Y2OsIr3B4 in C2 was studied in r²SCAN, where its heat of formation equals -0.78 eV/atom.
Within r2SCAN+U, Rb2Sr3O4 in P-3m1 is found to have a magnetic moment per atom of 0.00 μB per atom.
RbYCdTe3 in Cmcm was studied in r2SCAN+rVV10, where its heat of formation equals -1.28 eV/atom.
TiMo2C2 in R-3m was studied in PBEsol, where its calculated band gap equals 0.00 eV.
K2Fe3F8 in R-3 was studied in r2SCAN+U+rVV10 (remark: the magnetic order is undecided), where its magnetic moment per atom equals 0.92 μB per atom.
Ti2S3 in R-3 (non-spin-polarized) was studied in r²SCAN, where its mean atomic volume equals 17.7 Å³/atom.
ordered MnTe0.75S0.25 in R3m was studied in PBE, where its heat of formation equals -0.28 eV/atom.
fluorite-type HgF2 was studied in r²SCAN, where its mean atomic volume equals 14.2 Å³/atom. Experimentally, it has a volume of 14.17 Å³/atom (diffraction).
Within PBE, FeB-type YNi in Pnma is found to have a mass density of 6.04 g/cm^3, an E_hull (compound itself excluded from the hull) of -49 meV atom⁻¹, a cohesive energy Ec of 4.92 eV/atom and a N(EF) of 0.80 per eV per atom.
SiP in C2/m was studied in r2SCAN+rVV10, where its heat of formation equals -0.17 eV/atom. Experimentally, SiP (Cmc21) has a formation enthalpy of -15 kcal/mol.
ordered InSb0.5As0.5 in P-4m2 was studied in r2SCAN+rVV10, where its mass density equals 5.65 g/cm^3, its E_hull (compound itself excluded from the hull) equals 23 meV atom⁻¹ and its cohesive energy Ec equals 3.05 eV/atom.
P in I4/mmm was studied in optB86b-vdW, where its magnetic moment per atom equals 0.00 μB per atom.